DFT results

Task: estimate the BLYP result for B3 aluminum antimonide.
Answer: longitudinal velocity of sound 4.56 km s⁻¹, shear wave velocity 2.73 km s⁻¹ and Debye temperature 283 K
In the lab, it shows a longitudinal speed of sound of 4.91 km/s, a transverse speed of sound of 2.84 km/s and a Debye temperature of 292 K (referred to 0 K).

Q: What does rev-vdW-DF2 give for zinc-blende copper iodide?
A: The longitudinal velocity of sound is 3.27 km s⁻¹, the shear wave velocity is 1.56 km s⁻¹ and the Debye temperature is 171 K.
As measured, CuI (F-43m) has a longitudinal speed of sound of 2.797 km/s (zincblende, single crystal, 300 K, Hill average of single-crystal constants, ultrasonic pulse) and a Debye temperature of 181 K (zincblende).

Task: estimate the LAK result for YTe3 [Cmcm].
Answer: longitudinal velocity of sound 3.06 km s⁻¹, shear wave velocity 1.62 km s⁻¹ and Debye temperature 149 K
Experimentally, it has a Debye temperature of 184 K (in the charge-density-wave state, from the low-temperature heat capacity, on a single crystal).

Task: estimate the PBE+D3 result for Ce₃Pd₃Bi₄ [I4̄3d, no. 220].
Answer: longitudinal velocity of sound 3.57 km s⁻¹, shear wave velocity 1.89 km s⁻¹ and Debye temperature 217 K

Q: What does vdW-DF-cx give for corundum-type vanadium(III) oxide [R3̄c, no. 167]?
A: The longitudinal velocity of sound is 8.79 km s⁻¹, the shear wave velocity is 4.75 km s⁻¹ and the Debye temperature is 740 K.
Experiment gives it a longitudinal speed of sound of 7.517 km/s (α-Al2O3 type (trigonal), single crystal, 273 K, Hill average, ultrasonic pulse), a transverse speed of sound of 4.058 km/s (α-Al2O3 type (trigonal), single crystal, 273 K, Hill average, ultrasonic pulse) and a Debye temperature of 580 K.

Q: What does r2SCAN+rVV10 give for SrAuSi₃ [I4mm, no. 107]?
A: The longitudinal velocity of sound is 4.96 km s⁻¹, the shear wave velocity is 2.74 km s⁻¹ and the Debye temperature is 338 K.
Experiment gives SrAuSi3 (I4mm) a Debye temperature of 410 K (polycrystal, calorimetric, low-temperature specific heat).

Q: What does rev-vdW-DF2 give for half-Heusler titanium cobalt antimonide?
A: The longitudinal velocity of sound is 5.75 km s⁻¹, the shear wave velocity is 3.19 km s⁻¹ and the Debye temperature is 412 K.
Measurements on it find a longitudinal speed of sound of 5.691 km/s (half-Heusler, ceramic), a transverse speed of sound of 3.237 km/s and a Debye temperature of 417 K (half-Heusler, from elastic constants, sound velocity measurement).

Task: estimate the revTPSS result for ZB gallium arsenide.
Answer: longitudinal velocity of sound 4.84 km s⁻¹, shear wave velocity 2.84 km s⁻¹ and Debye temperature 328 K
When it is measured, the longitudinal speed of sound is 5.24 km/s, the transverse speed of sound is 3.35 km/s (single crystal, 300 K, piezoelectrically active shear mode) and the Debye temperature is 345 K.

Q: What does DFT-r2SCAN give for α-bismuth(III) oxide?
A: The longitudinal velocity of sound is 3.22 km s⁻¹ and the shear wave velocity is 1.82 km s⁻¹.

Task: estimate the DFT-r2SCAN result for nickel(II) oxide [Fm3̄m, no. 225].
Answer: longitudinal velocity of sound 7.19 km s⁻¹, shear wave velocity 3.85 km s⁻¹ and Debye temperature 611 K
As measured, NiO (Fm-3m) has a longitudinal speed of sound of 6.6 km/s (293 K), a transverse speed of sound of 3.65 km/s (298 K) and a Debye temperature of 595 K (NaCl-type, T -> 0 K).

Q: What does DFT-PBEsol give for YNiC₂ [Amm2, no. 38]?
A: The longitudinal velocity of sound is 7.20 km s⁻¹, the shear wave velocity is 4.19 km s⁻¹ and the Debye temperature is 602 K.
When YNiC2 (Cm) is measured, the Debye temperature is 620 K (polycrystal, calorimetric, relaxation calorimetry).

Task: estimate the optB86b-vdW result for nickel orthotellurate [R3, no. 146].
Answer: longitudinal velocity of sound 6.59 km s⁻¹, shear wave velocity 3.40 km s⁻¹ and Debye temperature 518 K

Q: What does DFT-r2SCAN give for B1 zirconium carbide?
A: The longitudinal velocity of sound is 8.37 km s⁻¹, the shear wave velocity is 5.12 km s⁻¹ and the Debye temperature is 714 K.
Measurements on it find a longitudinal speed of sound of 8.24 km/s (298 K) and a Debye temperature of 649 K (calorimetric, per gram-atom of alloy, low-temperature heat capacity).

Q: What does r2SCAN+D3 give for CsH2PO4 [P21/m]?
A: The longitudinal velocity of sound is 3.48 km s⁻¹, the shear wave velocity is 1.84 km s⁻¹ and the Debye temperature is 242 K.

Q: What does DFT (LDA) give for PtHg [P4/mmm]?
A: The longitudinal velocity of sound is 3.61 km s⁻¹, the shear wave velocity is 1.50 km s⁻¹ and the Debye temperature is 196 K.
Measurements on PtHg (tetragonal, P4/mmm) find a Debye temperature of 206 K (from recoil-free fraction, in two-phase PtHg/Hg2Pt sample, 199Hg Mössbauer spectroscopy).

Task: estimate the r2SCAN+D3 result for Ti₂AlC MAX phase [P6₃/mmc, no. 194].
Answer: longitudinal velocity of sound 8.88 km s⁻¹, shear wave velocity 5.59 km s⁻¹ and Debye temperature 766 K
When it is measured, the longitudinal speed of sound is 8.59 km/s (polycrystal, resonant ultrasound spectroscopy), the transverse speed of sound is 5.423 km/s (polycrystal, resonant ultrasound spectroscopy) and the Debye temperature is 746 K (211 MAX phase, calorimetric).

Task: estimate the rVV10 result for potassium fluoride [Fm3̄m, no. 225].
Answer: longitudinal velocity of sound 4.91 km s⁻¹, shear wave velocity 2.71 km s⁻¹ and Debye temperature 331 K
As measured, it has a longitudinal speed of sound of 4.64 km/s (298 K), a transverse speed of sound of 2.59 km/s (at 298 K) and a Debye temperature of 328 K (NaCl structure, 298 K, from elastic constants, from room-temperature elastic constants).

Task: estimate the rev-vdW-DF2 result for LuNiC₂ [Amm2, no. 38].
Answer: longitudinal velocity of sound 5.76 km s⁻¹, shear wave velocity 3.33 km s⁻¹ and Debye temperature 485 K
In the lab, LuNiC2 (monoclinic CDW superstructure, Cm) shows a Debye temperature of 500 K (single crystal, calorimetric, low temperature specific heat).

Task: estimate the BLYP result for Pd2Si [P-62m].
Answer: longitudinal velocity of sound 4.37 km s⁻¹, shear wave velocity 1.55 km s⁻¹ and Debye temperature 176 K
Measurements on Pd2Si (P-62m) find a Debye temperature of 337 K (calorimetric, low-temperature specific heat).

Task: estimate the DFT-r2SCAN result for scheelite calcium tungstate.
Answer: longitudinal velocity of sound 4.69 km s⁻¹, shear wave velocity 2.49 km s⁻¹ and Debye temperature 349 K
In the lab, CaWO4 (I41/a) shows a longitudinal speed of sound of 4.616 km/s (tetragonal, 293 K, Hill average of measured adiabatic single-crystal elastic constants), a transverse speed of sound of 2.472 km/s (tetragonal, 293 K, Hill average of measured adiabatic single-crystal elastic constants) and a Debye temperature of 348.1 K (tetragonal, 295 K, from elastic constants, Hill average of measured adiabatic single-crystal elastic constants).

Task: estimate the revPBE result for A15 niobium-germanium [Pm3̄n, no. 223].
Answer: longitudinal velocity of sound 5.37 km s⁻¹, shear wave velocity 2.56 km s⁻¹ and Debye temperature 331 K
Experiment gives it a longitudinal speed of sound of 5.78 km/s (300 K), a transverse speed of sound of 2.9 km/s (300 K) and a Debye temperature of 302 K (calorimetric, low-temperature specific heat).

Task: estimate the BEEF-vdW result for hcp thulium [P6₃/mmc, no. 194].
Answer: longitudinal velocity of sound 3.10 km s⁻¹, shear wave velocity 1.83 km s⁻¹ and Debye temperature 194 K
As measured, it has a longitudinal speed of sound of 3.009 km/s (293 K), a transverse speed of sound of 1.77 km/s and a Debye temperature of 200 K (0 K, from elastic constants).

Q: What does MS2 give for Mg₃Cd [P6₃/mmc, no. 194]?
A: The longitudinal velocity of sound is 4.55 km s⁻¹, the shear wave velocity is 2.50 km s⁻¹ and the Debye temperature is 299 K.
When it is measured, the Debye temperature is 290 K (calorimetric, low-temperature limit).

Q: What does r2SCAN+D3 give for KAl₃(SO₄)₂(OH)₆ [R3̄m, no. 166]?
A: The longitudinal velocity of sound is 7.12 km s⁻¹, the shear wave velocity is 4.43 km s⁻¹ and the Debye temperature is 682 K.